formula; space group; case; theory; remark; result; measured
Co-Ir-Ni-Al compound CoIrNiAl; #47; -; r²SCAN; doubtful; volume per atom 12.4 Å3/atom; -
PtCu2Al; P4/mmm; -; SCAN+rVV10; -; "electronic density of states near the Fermi level (within about 0.2 eV) 0.373 states/eV per atom; mean magnitude of the group velocity on the Fermi surface 6.738 10⁵ m/s"; -
lead magnesium sulfide (PbMgS₂); #156; at 8 GPa; GW (G0W0@PBEsol); -; theoretical band gap E_g 1.47 eV; -
barium lead zirconium oxide (Ba₂PbZr₃O₉); #5; +2.4% biaxial strain in the (100) plane; r²SCAN; -; "a-axis length 10.11 Å; cell length b 6.110 Å; lattice parameter c 7.438 Å; density 6.505 g cm⁻³; mean nearest-neighbour distance 2.198 Å; shortest Zr nearest-neighbour distance 2.050 Å"; -
rubidium aluminum phosphide (RbAlP); #12; +0.8% uniaxial strain along [010]; r²SCAN; -; "directionally averaged hole effective mass (harmonic mean) 0.475 mₑ; E_strain 0.341 meV per atom; σ_uniaxial (tensile > 0) 0.540 GPa"; -
Se; #166; at 8 GPa; r2SCAN+D3(BJ); -; volume per atom 21.6 Å3/atom; Se (P21/c) at ambient pressure: volume 28.47 Å³/atom (173 K, diffraction)
NbO; Pm-3m; -1.5% uniaxial strain along [111]; SCAN; -; theoretical band gap E_g 0.00 eV; unstrained NbO (Pm-3m): band gap 0 eV (a metal, no gap)
sodium iridium fluoride (Na₂IrF₆); #162; at 5 GPa; rev-vdW-DF2; -; net magnetic moment μ 0.11 μB/atom; -